First-principles data

formula  symmetry  system  experiment  functional  remark  result
orthorhombic ordered Ge₀.₅Sn₀.₂₅Si₀.₂₅O₂  Imm2, #44  -  -  PBEsol  -  formation enthalpy -1.97 eV/atom
monoclinic Ca₃Ir₂Si₄  C2/m, #12  neutral interstitial Ir (Irᵢ), relative to the pure elements, supercell of 27 atoms  -  r²SCAN  -  formation enthalpy 0.92 eV
Y3SnC  R-3m  O substituting for C, 1 in 7  -  r²SCAN  -  energy of substitution -4.05 eV
tetragonal CaRhSiN  P4/nmm, #129  (100)-oriented surface, thickness t = 3.9 Å  -  rVV10  doubtful  WF 3.76 eV
monoclinic ordered Mg₀.₂₅Cd₀.₅Zn₀.₂₅O  Cm, #8  -  -  r²SCAN  -  a-axis lattice constant 12.46 Å; lattice parameter b 3.397 Å; lattice parameter c 11.90 Å
tetragonal BaYPt₂  P4/mmm, #123  (110)-oriented surface, thickness t = 5.0 Å  -  MS-PBEl  doubtful  density of electronic states g(E) within roughly 0.2 eV on either side of the Fermi level 0.493 states/eV per atom
HfSTe  P21/m  Br substituting for S, 1 in 8  -  HSE06+D3(BJ)  doubtful: it includes the strain energy of another functional's geometry  energy of substitution 0.63 eV
trigonal CaLaPd₂As₂  P-3m1, #164  neutral vacant Pd site (Va_Pd), 24-atom host supercell  -  HSE06  -  density of electronic states g(E) within roughly 0.4 eV on either side of the Fermi level 0.261 states/eV per atom
tetragonal SrRu₂GeAs  I4mm, #107  (100)-oriented surface, thickness t = 6.3 Å  -  HSE06  -  WF 3.90 eV
hexagonal BaZnGe  P6₃/mmc, #194  (11-20)-oriented surface, thickness t = 8.8 Å  -  HSE06  -  calculated electronic band gap 0.54 eV
Sc3Te4  Pbam  neutral Te vacancy (4-fold site), 28-atom cell, Sc-rich  -  r²SCAN+SOC  doubtful: it includes the strain energy of another functional's geometry  formation enthalpy 1.40 eV
CoPtO4  I41md  Al substituting for Co, 1 in 4  -  HISS  -  density of electronic states g(E) within roughly 0.4 eV on either side of the Fermi level 0.057 states/eV per atom; spin polarization near EF -97.87 %; total magnetic moment per cell 4 Bohr magnetons; largest on-site spin moment 0.396 Bohr magnetons
trigonal YPd₃AuB  P-31m, #162  neutral Pd antisite on the Y site (Pd_Y) (18-fold site), 36-atom host supercell  -  r²SCAN  -  density of electronic states g(E) within roughly 0.4 eV on either side of the Fermi level 0.330 states/eV per atom
trigonal Ba₃Ru₂NiO₉  P-3m1, #164  Ir dopant on a Ru site (Ir_Ru), 1 out of 4  -  PBEsol  not the ground state; doubtful  density of electronic states g(E) within roughly 0.4 eV on either side of the Fermi level 0.501 states/eV per atom; spin polarization near EF -2.72 %; total magnetic moment per cell 9.875 Bohr magnetons; largest on-site spin moment 1.568 Bohr magnetons
HRhS2  Pmn21  sheet, 2 layers  -  r²SCAN+D3(BJ)  -  calculated lowest direct bandgap 0.776 eV
Pd5Ni  R32  -  -  MEAM (force field)  -  compression modulus 191 GPa
tetragonal Sr₂PdIn₂Sn₄  I4/mmm, #139  neutral interstitial Pd (Pdᵢ), 36-atom host supercell  -  r²SCAN+rVV10  -  density of electronic states g(E) within roughly 0.4 eV on either side of the Fermi level 0.444 states/eV per atom
tetragonal Au₂AgSn  P4/mmm, #123  Pd dopant on an Ag site (Pd_Ag), 1 out of 8  -  HSEsol  -  density of electronic states g(E) within roughly 0.4 eV on either side of the Fermi level 0.249 states/eV per atom
tetragonal Hf₅Ru₄Co  P4/mmm, #123  -  -  HSE06  doubtful: it includes the strain energy of another functional's geometry  formation enthalpy -0.82 eV/atom
Mn₂NiO₈  -  Fe dopant on a Mn site (Fe_Mn) in a sheet, 1 out of 6  -  GAM  -  total magnetic moment per cell 6.999 Bohr magnetons; largest on-site spin moment 1.298 Bohr magnetons
cubic AgBC₄N₄  P-43m, #215  Ga dopant on a N site (Ga_N), 1 out of 16  -  PBEsol  -  energy of substitution 4.18 eV
chalcopyrite ZnSnSb₂  -  Be dopant on a Zn site (Be_Zn), 1 out of 8  undoped ZnSnSb2 (I-42d): band gap 0.4 eV  HSE06  -  calculated widest gap in the density of states around EF 0.618 eV; calculated electronic gap between occupied and empty levels 0.618 eV
hexagonal Mg₃CuAl₃Ge₂  P-62m, #189  (10-10)-oriented surface, thickness t = 17.4 Å  -  PBEsol  -  calculated electronic band gap 0.00 eV
trigonal BeCdSSe  P3m1, #156  -  -  LDA  -  average electron effective mass 0.14 m_0